First-principles data

With PBEsol, we obtain for scandium oxyorthosilicate (Sc2SiO5) (#36) a bulk modulus of 138 GPa.
With PBEsol, we obtain for BaSrIn (#216) a bulk modulus of 19 GPa.
With PBEsol, we obtain for half-Heusler MgCuSb a bulk modulus of 75 GPa.
With MACE-MPA-0 (machine-learned potential), we obtain for TaVCr4Ga2 (I4/mmm) a bulk modulus of 175 GPa.
Calculations on ordered Rb0.5K0.5CdP (#164) with PBEsol yield a bulk modulus of 33 GPa.
With PBEsol, we obtain for TaNb2Ti2N5 (#156) a bulk modulus of 314 GPa.
With PBEsol, we obtain for La2Cu3Si (#25) a bulk modulus of 80 GPa.
With PBEsol, we obtain for EuGe2-type barium disilicide (at 0.5 GPa) a bulk modulus of 60 GPa. Measurements on BaSi2 (Pnma) find a bulk modulus of 27.94 GPa (powder, high-pressure X-ray diffraction).
Calculations on Hg3PbS3Te (Pmn21) with PBEsol yield a bulk modulus of 30 GPa.
With PET-OMAD-S (machine-learned potential), we obtain for BaCaAuP (#216) a bulk modulus of 49 GPa.
With PBEsol, we obtain for HfTaAl (Ima2) a bulk modulus of 150 GPa.
With PBEsol, we obtain for Zr2WAu (#225) a bulk modulus of 169 GPa.